Crystal	Symmetry	System	measured	Functional	Remark	Result
SnSiO4	I41md	-	-	HSE06@PBE	-	calculated smallest direct gap 4.289 eV
FePtB	Ima2	-	-	MACE-MPA-0 (machine-learned potential)	-	average volume per atom 11.0 Å3/atom
ordered Sn$_{0.75}$Si$_{0.25}$O$_2$	R$\bar{3}$	-	-	DFT-LDA	-	average volume per atom 9.8 Å3/atom
Zr3TiO8	Amm2	-1.5% uniaxial strain along [100], other dimensions held	-	DFT (PBE)	-	elastic strain energy 2.750 meV per atom; longitudinal stress in uniaxial tension (+) or compression (−) -4.768 GPa
FeNiB$_2$	I$\bar{4}$m2	-	-	MS2	-	calculated energy band gap 0.00 eV
CsGaF$_4$	I$\bar{4}$m2	-	-	r2SCAN meta-GGA	-	ΔE$_f$ -2.91 eV per atom
Sn2SSe	Pmn21	-	-	GW (G0W0 from PBE)	-	calculated smallest direct gap 1.312 eV
vacancy-ordered double perovskite Cs$_2$SnI$_6$	-	uniaxially strained by +2% along [001], zero transverse strain	-	PET-OMAD-S (machine-learned potential)	-	elastic strain energy 0.744 meV per atom; longitudinal stress in uniaxial tension (+) or compression (−) 0.277 GPa
TlAgI2	P4/mmm	-	-	DFT (PBEsol)	-	ΔE$_f$ -0.34 eV per atom
ordered Hf$_{0.5}$Zr$_{0.5}$Se$_2$	P$\bar{3}$m1	-	-	DFT-LDA	without LO-TO splitting	highest phonon wavenumber at q = 0 (without LO–TO splitting) 261 1/cm
ordered Cd$_{0.25}$Hg$_{0.75}$Cl$_2$	P$\bar{4}$2m	-	-	HSE06@PBE	-	calculated energy band gap 3.10 eV
ordered Sn$_{0.25}$Si$_{0.75}$O$_2$	P2/m	under uniaxial strain of -0.75% in the [001] direction	-	HSE06@PBE	-	calculated smallest direct gap 5.043 eV
ThPt$_2$Si$_2$	I4/mmm	-	-	r2SCAN meta-GGA	-	average volume per atom 18.0 Å3/atom
CoNiSi$_2$	Pmc2$_1$	at 6 GPa	-	DFT (PBE)	-	calculated energy band gap 0.00 eV
InGaPSb	Pmm2	-2.4% biaxial strain in the (100) plane	-	DFT (PBE)	-	maximum first-shell bond length around antimony 2.778 Å; strain perpendicular to the (100) plane 1.643 %
PbVNSb	P3m1	-	-	PET-OMat-S (machine-learned potential)	without LO-TO splitting	highest phonon wavenumber at q = 0 (without LO–TO splitting) 523 1/cm
CdZnSe2	P3m1	+1.5% uniaxial strain along [0001]	-	PET-MAD-S 1.6 (machine-learned potential)	-	average volume per atom 25.9 Å3/atom
ordered Sn$_{0.5}$Ge$_{0.5}$O	Aem2	-	-	rev-vdW-DF2	-	a-axis length 11.59 Å; lattice constant b 4.704 Å; cell length c 4.879 Å; theoretical density 5.578 g cm⁻³; mean nearest-neighbour distance 1.988 Å
ordered Mg$_{0.5}$Zn$_{0.5}$O	P3m1	under uniaxial strain of -1% in the [1$\bar{1}$00] direction	-	DFT (PBE)	-	average volume per atom 12.2 Å3/atom
In$_2$AlP$_2$As	P3m1	in the In$_2$GaP$_2$As lattice	-	r2SCAN meta-GGA	-	mean nearest-neighbour distance 2.479 Å; average of the 4 shortest interatomic distances from the Al site 2.443 Å
rhombohedral perovskite CsGeBr$_3$	-	-	-	HSE06@PBE	-	calculated smallest direct gap 0.943 eV
ceria (CeO2)	Fm-3m	-2% biaxial strain in the (111) plane	unstrained CeO2 (Fm-3m): volume = 13.20 Å³/atom (diffraction)	DFT (PBEsol)	-	average volume per atom 12.9 Å3/atom
MgZn$_2$In$_2$O$_6$	R3m	+2.4% (0001) biaxial strain, out-of-plane dimension fixed	-	TPSS	-	calculated energy band gap 0.98 eV
CSi$_{11}$	Pmm2	-	-	GFN1-xTB (tight binding)	-	average volume per atom 19.9 Å3/atom
In4CN3	Pm-3m	-	-	DFT (PBE)	doubtful: it includes the strain energy of another functional's geometry	ΔE$_f$ 0.63 eV per atom
Ba$_2$BiNbO$_6$	Pmm2	-	-	revTPSS	doubtful: it includes the strain energy of another functional's geometry	ΔE$_f$ -2.34 eV per atom
cinnabar (HgS)	P3$_2$21	-2.25% (10$\bar{1}$0) biaxial strain	unstrained HgS (P3121): band gap = 2.1 eV (red form)	PBE+D3(BJ)	-	calculated smallest direct gap 1.175 eV
SnBi4Te7	P-3m1	+0.75% biaxial strain in the (0001) plane	-	HSE06@PBE	doubtful: the step to a band edge, which was taken from another method's bands, may not hold here	calculated smallest direct gap 0.506 eV
Mg$_3$Zn$_4$O$_7$	R3m	R3m ordered phase, 43% dissimilar pairs	-	MACE-MPA-0 (machine-learned potential)	-	total energy with respect to the R3m configuration with 29% unlike-atom pairs -2.872 meV per atom
TiV3O6	R3m	-	-	PBEsol+U	-	calculated energy band gap 0.00 eV
alpha-PbO	P4/nmm	-	volume = 19.83 Å³/atom (295 K, diffraction)	PBEsol+D3	-	average volume per atom 19.0 Å3/atom
CoIr$_3$Sn$_4$	R3	-	-	RPBE	-	density of states at the Fermi energy 0.199 states/eV per atom